Simulation summary

1. gaseous FeBr(CO)3, name: bromotricarbonyliron: B2GP-PLYP-D3(BJ)//ωB97X-D3(BJ) (remark: not checked against measurements; a ground state's spin is unsure) vertical ionisation energy (VIE) 9.07 eV, IE_ad 8.38 eV, electron affinity (vertical) 0.88 eV
2. oxygen vacancy near the a-SiO2/a-InGaZnO4 interface, a-SiO2 side, 1.5 Å from interface 2, site with 2 Si nearest neighbors: DFT-HSE06 (remark: one site in one model) total spin moment in charge state +1 1 Bohr magnetons, minimum Si–Si distance across the vacancy (q = +1) 4.08 angstrom, max. Hirshfeld spin per atom (Si, q = +1) 0.64 Bohr magnetons
3. CdCl2-type NiI2: RPBE//rev-vdW-DF2 (remark: open d shells are described poorly without a U; only collinear orders in a small cell were searched) M_tot per f.u. 0.00 Bohr magnetons, maximum atomic magnetic moment μ_max 1.24 Bohr magnetons [observed: ordered moment 1.6 μB (for Ni, at 4.2 K)]
4. YSn2 (space group Cmcm), r2SCAN structure, axes c < a < b: r2SCAN+SOC ballistic conductance per unit area across the (111) plane 0.475 ×10¹⁵ S/m²
5. 4H-Ag (space group P63/mmc): DFT-r2SCAN (remark: not checked against measurements) EPC constant λ 0.149, transport electron-phonon coupling constant λtr along a 0.140, transport electron-phonon coupling strength λtr for current along c 0.137, Allen-Dynes logarithmic average phonon frequency 11.9 meV [observed: Ag (Fm-3m): electron–phonon coupling constant 0.1 (point-contact (transport-like) lambda, free-electron model, point-contact spectroscopy)]
6. gaseous AuF2⁺, triplet, cation of: gold difluoride: ωB97X-D3(BJ) ZPE correction 0.098 eV
7. wurtzite AlN with Lu on 16.7% of the cation sites, (0001) film at +2% biaxial strain, one quasi-random Al40Lu8N48 cell, single domain: DFT (LDA) (remark: not checked against measurements) elastic stiffness C11 306 GPa, elastic stiffness C12 127 GPa, elastic stiffness C13 123 GPa, elastic stiffness C33 232 GPa, elastic stiffness C44 110 GPa
8. the third transition state in the aqueous cleavage of the Si-Ge bond of Si(GeH3)F2-GeH3 (a cluster model of SiGe) by HF, 3 further explicit waters, etchant at 1 mol/L, associative path; at this point: 2 H transfers: B3LYP-D4/C-PCM interatomic distance r(Si-Ge) for the bond to the departing group 4.826 angstrom, magnitude of the imaginary frequency ν‡ 449 cm⁻¹
9. conversion of adsorbed MoOCl4 and adsorbed SiI3 into adsorbed MoOCl3 and adsorbed SiClI3 on Si-terminated Mo3Si(110): optB88-vdW//rev-vdW-DF2 (remark: this method puts whole depositions too far uphill) reaction energy with each species adsorbed separately -0.16 eV
10. clean Ge(001)-2×1, strained by −1.5% in its plane, reaction BH3(g) → BH2* + H* (dissociative adsorption) at the two atoms of one dimer (bare Ge and bare Ge), 2.48 nm² cell: rev-vdW-DF2//r2SCAN+rVV10 (remark: r2SCAN+rVV10 missed its lab check on barriers; other bonds change too) activation energy for the back reaction 0.21 eV
11. CHNH dissociation into CH and NH on the Si-terminated (011) surface of IrSi (lattice axes b < a < c): r2SCAN+rVV10//rev-vdW-DF2 (remark: the same calculation in rev-vdW-DF2 missed its lab check) activation barrier relative to the adsorbed reactant 1.84 eV
12. initially adsorbate-free monoclinic HfO2(-111) after uptake of 6.9 HF per nm², cell area 1.31 nm²: r2SCAN+rVV10 (remark: a rebuilt layer, which a real surface needn't reach) avg. Bader partial charge prior to modification, surface O binding 1 added H -1.39 e, mean QTAIM (Bader) atomic charge of surface O in the modified surface, 1 added H attached -1.33 e, initial mean bond distance to back-bonded Hf neighbors, intact bonds, for surface O that takes up 1 added H 2.196 angstrom, mean O–Hf back-bond length after modification, intact back bonds of surface O bonded to 1 added H 2.268 angstrom
13. monoclinic Ga2O3, O interstitial paired with an O interstitial, charge -2, atom: O with 1 O at 1.43 Å and 2 Ga at 1.89 to 2.10 Å, part of the defect: DFT-r2SCAN net Bader charge on O in the ground state -0.70 e
14. gas-phase DI process e⁻ + Pt(CO)2(PH3) → 2e⁻ + Pt(CO)2⁺ + PH3: CCSD(T)//ωB97X-D3(BJ) (remark: not checked against measurements) thermochemical reaction threshold ΔE(0 K) 9.89 eV
15. amorphous In-Ga-Zn-O (In:Ga:Zn = 5:1:3), O atom (bonded to 2 In and 1 Zn; to 2 In, 1 Ga and 1 Zn without the defect; 2.11 Å from the defect) at an O vacancy holding one H (charge -1; as H on metal; the missing O was bonded to 3 In and 1 Zn; nearest metals In at 1.7 Å, Zn at 2.1 Å, In at 2.5 Å, In at 2.6 Å and In at 3.4 Å): LAK on r2SCAN geometries (remark: such values missed their lab check; a learned potential made the glass; it may ionize in a larger cell; metals trap two of the electrons, and in HSE06 such forms are almost never as stable as charge +1) ¹⁷O quadrupolar coupling constant C_Q 3.74 MHz
16. hydrogen interstitial (H_i) in amorphous In-Zn oxide with In:Zn = 5:1, S4 (174-atom structural model): HSE06 + transition-state theory with r2SCAN prefactors (remark: a learned potential made the glass; the activation energy is too high, to judge by measurements) activation energy of the defect diffusion coefficient, charge +1, 100–400 °C 1.29 eV, log10 of the diffusion pre-exponential factor D0 in cm²/s, charge state +1, 100 to 400 °C -1.8
17. an isolated pair of neutral Fe and Zr atoms, lowest electronic state found: scalar-relativistic r2SCAN energy of the next electron configuration found above the lowest at 0.4 Å separation 0.86 eV, energy of the next electron configuration found above the lowest at 0.45 Å separation 0.01 eV, energy of the next electron configuration found above the lowest at 0.5 Å separation 0.75 eV, energy of the next electron configuration found above the lowest at 0.6 Å separation 0.24 eV, energy of the next electron configuration found above the lowest at 1.1 Å separation 0.87 eV, energy of the next electron configuration found above the lowest at 1.2 Å separation 0.76 eV
18. diamond cubic Si, substitutional C paired with the F interstitial, Cs configuration, almost C2v, q = -1: DFT-r2SCAN ⟨d(C–Si)⟩ (defect C, 2 neighbors, 64-site cell, 1 k-point) 1.980 angstrom, shortest defect bond length d_F-Si from a single-k-point calculation in the 64-site supercell 1.825 angstrom, net spin magnetic moment 0 Bohr magnetons
19. SiH3SiH2 on Rh(111) in the presence of preadsorbed acac (1.3 ligands/nm²), 1.57 nm² cell, acac: acetylacetonate: r2SCAN+rVV10//rev-vdW-DF2 (remark: the same calculation in rev-vdW-DF2 missed its lab check on clean surfaces; the energy of spin polarization is rev-vdW-DF2's; the slab's lower magnetic state isn't used) formation energy (reference species: SiH4(g), H2(g)) 1.58 eV
20. CoCp2 adsorbed on bare α-Al2O3(0001), molecularly adsorbed at 0.73 per nm²: rev-vdW-DF2//r2SCAN+rVV10 (remark: not checked against measurements; partly dissociated, with a bond stretched by over 18%; a dense layer's value rather than a lone molecule's) adsorbate binding energy Eb (more negative = stronger binding) -0.85 eV
21. the third transition state in the aqueous cleavage of the Si-N bond of Si(NHSiH3)3-NH2 (a cluster model of silicon nitride) by HF with H3PO4, 3 further explicit waters, etchant at 1 mol/L, its parts already together, associative path; at this point: Si-F forms and 2 H transfers: B3LYP-D4/C-PCM interatomic distance r(Si-N) for the bond to the departing group 1.965 angstrom, magnitude of the imaginary frequency ν‡ 36 cm⁻¹, Si-F distance (forming bond) 2.585 angstrom, ∠(incoming group···central atom–leaving group) 80 degrees
22. amorphous In-Ga-Zn-O (In:Ga:Zn = 4:2:3), In atom (bonded to 5 O and 1 H; to 5 O without the defect; 2.16 Å from the defect) at an O vacancy holding one H (charge +1; as H on metal; the missing O was bonded to 1 In, 1 Ga and 1 Zn; nearest metals Ga at 2.0 Å, Zn at 2.0 Å, In at 2.2 Å, In at 3.2 Å and In at 3.3 Å): HSE06 on r2SCAN geometries (remark: such values missed their lab check, which had only other elements; a learned potential made the glass; includes a lasting rearrangement of the glass) ¹¹⁵In quadrupolar coupling constant C_Q -224 MHz
23. gas-phase dissociative electron attachment e⁻ + GaHEt2 → GaHEt + C2H5⁻: ωB97M-V//ωB97X-D3(BJ) (remark: not checked against measurements) thermochemical reaction threshold ΔE(0 K) 3.22 eV
24. the gas-phase reaction [In(CF3)3]2 → 2 In(CF3)3: a collision-limit estimate on ωB97M-V//PBE0-D3(BJ) (remark: not checked against measurements; the dimer is a loose pair) log10 of an upper bound on the high-pressure rate constant in s⁻¹ at 200 °C 12.8